Calculated properties

Within mBEEF, TiTa3Co7Cu (P3m1) (remark: doubtful: it includes the strain energy of another functional's geometry) is found to have a ΔEf of -0.14 eV atom⁻¹.
Within GGA-PBEsol, Hg8Ge (I4/mmm) is found to have a density of states within about 0.2 eV of the Fermi energy of 0.397 states/eV per atom.
Within PET-OMat-S (machine-learned potential), TiCsSe2 (C2/c) ((100) biaxial strain, ε = -3%) is found to have an energy difference ΔE with respect to the unstrained lattice of 6.422 meV per atom and an avg. in-plane stress (+ = tension) of -0.933 GPa.
Within rVV10, C2F6Hg2O6S2 (P-1) (at a pressure of 1.5 GPa) is found to have a volume of 13.5 Å³ per atom. Measurements on C2F6Hg2O6S2 (P-1) at ambient pressure find a volume of 15.53 Å³/atom (diffraction).
ReMnSn2O6 (Fm-3m) (at the lattice parameters of Pb2MnReO6) was studied in r²SCAN (remark: doubtful), where its density of states within about 0.2 eV of the Fermi energy equals 0.437 states/eV per atom, its spin polarization near the Fermi level equals -35.84 % and its largest atomic spin magnetic moment equals 4.300 Bohr magnetons.
Within r²SCAN+rVV10, LaCo2Ga2 (P4/nmm) is found to have a ΔEf of -0.29 eV atom⁻¹.
Within GGA-PBEsol, BiTeSe3 (P21/m) is found to have a volume of 30.5 Å³ per atom.
Within GGA-PBEsol, CuCo3LuC (P6/mmm) (+0.8% strain applied along the [0001] axis) is found to have a volume of 11.5 Å³ per atom.
CoNaCs2C6N6 (Fm-3m) ((001) biaxial strain, ε = +2.4%) was studied in GGA-PBEsol, where its volume equals 20.8 Å³ per atom.
Ge20H46N2O2Zn2 (P-1) was studied in DD-PBE0, where its theoretical minimum direct energy gap equals 4.903 eV.
Within HSE, Ta2ZrC (Cmmm) is found to have a density of states within about 0.2 eV of the Fermi energy of 0.445 states/eV per atom and a mean Fermi speed of 4.747 10⁵ m/s.
Within HSE, BiAg2Pd3 (Cmmm) (at the lattice parameters of Pd3Ag2Sn) is found to have a density of states within about 0.2 eV of the Fermi energy of 0.364 states/eV per atom.